First-principles data

[PET-MAD-S 1.6+D3(BJ) (machine-learned potential)] wurtzite AlAs [P6₃mc, hexagonal]: bulk modulus = 71 GPa [experimental value: AlAs (zincblende, F-43m): bulk modulus = 74 GPa]
[DFT (PBEsol)] monoclinic Ga1 Hg1 In2 Mg2 [Pm, monoclinic]: average Ga-site bond length (12 nearest neighbors) = 3.163 Å
[DFT (PBE)] orthorhombic Al3 As1 P2 [C222₁, orthorhombic] (remark: doubtful: it includes the strain energy of another functional's geometry): energy per atom referenced to the I4̄m2 atomic arrangement = -1.827 meV per atom
[PBE0@PBE] tetragonal Hf1 O8 Si2 Sn1 [I4̄m2, tetragonal], biaxial ε∥ = -1.5%, (001) plane: theoretical electronic band gap = 5.7 eV
[DFT (PBEsol)] monoclinic ordered Cd₀.₂₅Mg₀.₅Zn₀.₂₅Te [Cm, monoclinic]: theoretical electronic band gap = 1.4 eV
[DFT (PBE)] wurtzite CdTe, biaxial ε∥ = -1%, (0001) plane (remark: doubtful): direction-averaged optical dielectric constant = 9.031, directionally averaged long-wavelength refractive index = 3.005 [experimental value: unstrained CdTe (F-43m): electronic permittivity = 7.2 (optical dielectric constant), refractive index = 2.7 (at 3000 nm)]
[DFT (PBEsol)] antiperovskite Mn₃PdN (remark: not the ground state): electronic DOS in a window of about ±0.2 eV centered on the Fermi energy = 0.870 states/eV per atom, spin polarization near EF = 5.04 %, highest spin moment of any atom = 2.768 μB, Drude plasma energy ħω_p averaged over directions = 3.891 eV, ρ0λ averaged over transport directions = 10.94 10⁻¹⁶ Ω m²
[DFT (PBE)] hexagonal Er5 Ni1 Pb3 [P6₃/mcm, hexagonal]: formation energy from the elements = -0.5 eV per atom
[GW (G₀W₀@PBEsol)] Al2PAs [R3m]: theoretical electronic band gap = 2.0 eV
[DFT (PBE)] orthorhombic Nb1 S4 V1 [Cmmm, orthorhombic] (remark: doubtful: it includes the strain energy of another functional's geometry): formation energy from the elements = -0.8 eV per atom
[r2SCAN meta-GGA] Zn2InGa3O8 [R-3m], on the lattice of Zn2InAl3O8 (remark: doubtful): orientationally averaged effective hole mass (harmonic average) = 1.625 m_e
[DFT (PBE)] Fe6GaAs [P-6m2], spins ferromagnetic: formation energy from the elements = -0.1 eV per atom
[PET-OMat-S (machine-learned potential)] tetragonal Ca1 Cd1 Sn2 [P4/mmm, tetragonal], biaxial ε∥ = +1.2%, (001) plane: lowest zone-center optical phonon frequency (negative if imaginary) = 42.22 cm-1
[DFT (PBE)] cubic perovskite PbHfO₃: ρ_calc = 9.941 g/cm3, mean nearest-neighbour distance = 2.257 Å, cell length a = 4.169 Å, average Hf-site bond length (6 nearest neighbors) = 2.084 Å
[MACE-MPA-0 (machine-learned potential)] monoclinic ordered Cd₀.₅Zn₀.₅S [Cm, monoclinic], uniaxially strained by -0.5% along [001]: average volume per atom = 23 Å³ per atom
[HSE06 hybrid DFT] w-BN [P63mc], +1% biaxial strain in the (10-10) plane: theoretical lowest direct bandgap = 9.797 eV [experimental value: BN (hexagonal (h-BN), P63/mmc): smallest direct gap = 6.4 eV (film, 300 K, photocurrent spectroscopy)]
[rev-vdW-DF2] Na2TiMoO6 [R3], +3% biaxial strain in the (0001) plane: average electron effective mass = 1.30 m_e
[DFT (PBEsol)] tetragonal ordered In₀.₅Ga₁.₅BP₃ [P4̄m2, tetragonal]: average volume per atom = 18 Å³ per atom
[PET-MAD-S 1.6 (machine-learned potential)] HfZrO4 [P21/m], -1% biaxial strain in the (010) plane: strain energy per atom = 2.172 meV per atom, mean in-plane normal stress in the tension-positive convention = -3.200 GPa
[PET-OMAD-S (machine-learned potential)] IrV3O6 [R3m], +1.5% biaxial strain in the (0001) plane: strain energy per atom = 6.536 meV per atom, mean in-plane normal stress in the tension-positive convention = 3.608 GPa
[PET-OMAD-S (machine-learned potential)] β-SiC, uniaxially strained by -1.5% along [001]: lowest zone-center optical phonon frequency (negative if imaginary) = 783.1 cm-1
[DFT (PBEsol)] orthorhombic Ag1 Al1 Cu1 Pt1 [Pmmm, orthorhombic], uniaxially strained by +1.2% along [001]: electronic DOS in a window of about ±0.2 eV centered on the Fermi energy = 0.372 states/eV per atom
[DFT (PBEsol)] ordered Hf₀.₇₅Ti₀.₂₅S₂, 2D form, biaxially strained in plane by +1%: mean nearest-neighbour distance = 2.487 Å, thickness d from the bottommost to the topmost atom = 2.923 Å, shortest Hf–neighbor distance in the first coordination shell = 2.509 Å, maximum first-shell bond length around hafnium = 2.548 Å
[DFT (PBEsol)] monoclinic Cr1 Ga4 [C2/m, monoclinic]: theoretical electronic band gap = 0.0 eV
[DFT (PBE)] orthorhombic Ge1 O6 Si2 [C222, orthorhombic], under uniaxial strain of +1% in the [100] direction, other dimensions fixed: average electron effective mass = 0.54 m_e
[r2SCAN meta-GGA] SnGe4Te5 [I4/mmm] (remark: doubtful: the gap is so narrow that the bands may be crossed or inverted): theoretical electronic band gap = 0.1 eV
[r²SCAN+D3(BJ)] InGa3Se4 [P3m1]: theoretical lowest direct bandgap = 1.158 eV
[DFT (PBE)] monoclinic Mn1 O8 Sn1 Ta2 [C2/m, monoclinic], biaxial ε∥ = +2.4%, (100) plane: highest spin moment of any atom = 4.832 μB, strain energy per atom = 5.232 meV per atom, mean in-plane normal stress in the tension-positive convention = 2.240 GPa
[DFT (PBEsol)] cubic W [Im3̄m, cubic]: average volume per atom = 16 Å³ per atom [experimental value: volume = 15.85 Å³/atom (diffraction)]
[DFT (PBEsol)] NaCl-type NaH, uniaxially strained by +2.4% along [001]: average volume per atom = 14 Å³ per atom [experimental value: unstrained NaH (Fm-3m): volume = 14.53 Å³/atom (diffraction)]
[MACE-MPA-0 (machine-learned potential)] tetragonal ordered Ge₀.₅Sn₀.₅S₀.₅Te₀.₅ [P4/mmm, tetragonal] (remark: without LO-TO splitting): top zone-centre optical mode = 141 cm-1
[PBE+D3(BJ)] CdZrO2Br2 [P4mm], on the lattice of PbZrO2Br2: mean nearest-neighbour distance = 2.466 Å, average Cd-site bond length (4 nearest neighbors) = 2.403 Å